Calculated properties

[DFT-PBEsol] Au-Ni-Sn compound AuNiSn, slab cut parallel to the (001) plane, about 12 Å thick: lattice parameter along the a axis = 4.032 Å, avg. NN distance r_NN = 2.651 Å, thickness excluding van der Waals radii = 9.908 Å
[DFT (r2SCAN)] Y3ScO6 (R3), Ba substituting for Y (site 1 of 3), 1 in 9: lattice parameter along the a axis = 5.739 Å, lattice parameter c = 14.83 Å, average distance from the dopant site to its 6 nearest neighbors = 2.654 Å, relative variation of the volume per atom = 2.331 %
[DFT-PBE] double perovskite MoFeBa2O6 (Fm-3m), vanadium at the Mo position, 1 in 4: lattice parameter along the a axis = 8.107 Å, average distance from the dopant site to its 6 nearest neighbors = 1.945 Å, relative variation of the volume per atom = -1.203 %
[DFT-PBE] Al3GaO6 (aluminum gallium oxide) (Cm), point defect Zn_Ga, 1 in 4: lattice parameter along the a axis = 12.12 Å, unit cell dimension b = 2.986 Å, lattice parameter c = 5.734 Å, average distance from the dopant site to its 6 nearest neighbors = 2.090 Å, relative variation of the volume per atom = 0.589 %
[DFT (r2SCAN)] ScAlN2 (scandium aluminum nitride) (P3m1): lattice parameter along the a axis = 3.299 Å, lattice parameter c = 15.76 Å
[DFT-PBE] TiNbSiGe (Pmmm): lattice parameter along the a axis = 3.619 Å, unit cell dimension b = 4.655 Å, lattice parameter c = 7.580 Å
[DFT-PBEsol] CuZr2Sb3 (copper zirconium antimonide) (P-4m2): lattice parameter along the a axis = 3.870 Å, lattice parameter c = 8.575 Å, volumetric mass density = 7.903 g cm⁻³, avg. NN distance r_NN = 2.861 Å, avg. distance from Cu to its 8 NNs = 2.849 Å; vs experimental value: a = 3.94, c = 8.697 Å (diffraction)
[DFT-PBEsol] TiMoAl6 (P4/mmm), Zr substituting for Ti, under -1.2% of biaxial strain in the (001) plane, 1 in 4: lattice parameter along the a axis = 3.745 Å, lattice parameter c = 8.526 Å, average distance from the dopant site to its 12 nearest neighbors = 2.804 Å, relative variation of the volume per atom = 0.792 %
[DFT (LDA)] Ta2O5 (Cmmm), N substituting for O (site 1 of 3), 1 in 20: lattice parameter along the a axis = 3.818 Å, unit cell dimension b = 12.95 Å, lattice parameter c = 3.841 Å, average distance from the dopant site to its 2 nearest neighbors = 1.980 Å, relative variation of the volume per atom = -0.397 %
[DFT-PBEsol] Sc4Al3N7 (Immm), C substituting for N (next to 6 Al), 7.14% C: lattice parameter along the a axis = 3.039 Å, unit cell dimension b = 4.386 Å, lattice parameter c = 21.25 Å, average distance from the dopant site to its 6 nearest neighbors = 2.130 Å, relative variation of the volume per atom = 1.064 %
[DFT-PBE] SnSi3Ge4 (Amm2), point defect Bi_Ge (next to 2 Si and 2 Sn), 1 in 16: lattice parameter along the a axis = 4.097 Å, unit cell dimension b = 8.260 Å, lattice parameter c = 11.62 Å, average distance from the dopant site to its 4 nearest neighbors = 2.753 Å, relative variation of the volume per atom = 2.889 %
[r2SCAN+D3(BJ)] CdCl2 (P-4m2), In substituting for Cd, 1 in 8: lattice parameter along the a axis = 4.138 Å, lattice parameter c = 4.941 Å, average distance from the dopant site to its 4 nearest neighbors = 2.611 Å, relative variation of the volume per atom = 0.709 %
[DFT-PBE] In2AlN3 (indium aluminum nitride) (Cmc2_1): lattice parameter along the a axis = 3.405 Å, unit cell dimension b = 17.92 Å, lattice parameter c = 5.516 Å